SevenNet-l3i5 (machine-learned potential) predicts that MnFePd6 (space group Fm-3m, #225) has a shear modulus (Hill average) of 67.44 GPa, a Young's modulus (Hill average) of 178.7 GPa, an elastic constant C11 of 226.3 GPa, an elastic constant C12 of 141.7 GPa, an elastic constant C44 of 92.21 GPa and a Poisson's ratio (Hill average) of 0.325. MACE-MPA-0 (machine-learned potential) gives Mn6IrAu (space group P-6m2) a shear modulus (Hill average) of 68.21 GPa, a Young's modulus (Hill average) of 133.1 GPa, an elastic constant C11 of 172.5 GPa, an elastic constant C12 of 14.90 GPa, an elastic constant C13 of -30.01 GPa and an elastic constant C33 of 137.2 GPa. MACE-MPA-0 (machine-learned potential) gives MnFeCo (space group I4mm, #107) a shear modulus (Hill average) of 66.23 GPa, a Young's modulus (Hill average) of 160.8 GPa and a highest zone-centre vibration of the computed cell of 190.6 cm⁻¹. DFT-PBEsol predicts that Sn3SSeTe (space group P3m1, #156) (remark: doubtful) has a shear modulus (Hill average) of 31.49 GPa, a Young's modulus (Hill average) of 79.10 GPa, an elastic constant C11 of 95.27 GPa, an elastic constant C12 of 28.54 GPa, an elastic constant C13 of 41.01 GPa and an elastic constant C33 of 75.12 GPa. PET-OMat-S (machine-learned potential) gives NaAgCl2 (space group P3m1, #156) a shear modulus (Hill average) of 8.90 GPa, a Young's modulus (Hill average) of 24.41 GPa, an elastic constant C11 of 46.03 GPa, an elastic constant C12 of 25.59 GPa, an elastic constant C13 of 24.68 GPa and an elastic constant C33 of 43.75 GPa. CHGNet 0.3.0 (machine-learned potential) predicts that ordered Ga0.5Al0.5P (space group P-4m2, #115) has a shear modulus (Hill average) of 17.73 GPa, a Young's modulus (Hill average) of 49.24 GPa, an elastic constant C11 of 102.7 GPa, an elastic constant C12 of 54.58 GPa, an elastic constant C13 of 65.75 GPa and an elastic constant C33 of 85.44 GPa. DFT-PBEsol gives rock-salt BaS (space group Fm-3m) a shear modulus (Hill average) of 26.95 GPa, a Young's modulus (Hill average) of 67.92 GPa, an elastic constant C11 of 107.2 GPa, an elastic constant C12 of 17.13 GPa and an elastic constant C44 of 18.86 GPa. DFT-PBEsol gives SrTiO3 (space group Pm-3m, #221) (at the lattice parameters of SrMnO3) a shear modulus (Hill average) of 151.6 GPa, a Young's modulus (Hill average) of 384.5 GPa, an elastic constant C11 of 521.7 GPa, an elastic constant C12 of 153.3 GPa, an elastic constant C44 of 133.1 GPa and a Poisson's ratio (Hill average) of 0.268. When SrTiO3 (perovskite, Pm-3m) is measured, the shear modulus is 117 GPa (isotropic aggregate). When unstrained SrTiO3 (Pm-3m) is measured, the Young's modulus is 285 GPa and the Poisson's ratio is 0.24. When unstrained SrTiO3 (cubic, Pm-3m) is measured, the C11 is 316 GPa (single crystal, 298 K, adiabatic), the C12 is 102 GPa (single crystal, 298 K) and the C44 is 123 GPa (single crystal). PET-OMAD-S (machine-learned potential) predicts that CuPt-type In0.5Ga0.5As has a shear modulus (Hill average) of 28.93 GPa, a Young's modulus (Hill average) of 74.29 GPa, an energy relative to the P3m1 structure of -2.76 meV/atom, a Poisson's ratio (Hill average) of 0.284, a Vickers hardness (empirical estimate) of 4.368 GPa and a longitudinal speed of sound in a polycrystal of 4.199 km/s. AM05 predicts that zinc-blende BP (space group F-43m) has a shear modulus (Hill average) of 157.6 GPa, a Young's modulus (Hill average) of 354.9 GPa, an elastic constant C11 of 328.7 GPa, an elastic constant C12 of 72.85 GPa and an elastic constant C44 of 181.2 GPa. In the lab, it shows a shear modulus of 136 GPa, a Young's modulus of 324 GPa, a C11 of 315 GPa (zincblende), a C12 of 100 GPa (293 K) and a C44 of 160 GPa (zincblende, 298 K, Brillouin scattering). PBE+D3 predicts that CuPt-ordered In0.5Al0.5P (space group R3m, #160) has a shear modulus (Hill average) of 37.99 GPa, a Young's modulus (Hill average) of 96.94 GPa, an elastic constant C11 of 129.8 GPa, an elastic constant C12 of 46.51 GPa and an elastic constant C13 of 38.49 GPa. optB88-vdW predicts that SnBrI (space group P3m1, #156) has a shear modulus (Hill average) of 7.40 GPa, a Young's modulus (Hill average) of 19.20 GPa, an elastic constant C11 of 30.27 GPa, an elastic constant C12 of 10.35 GPa and an elastic constant C13 of 10.89 GPa.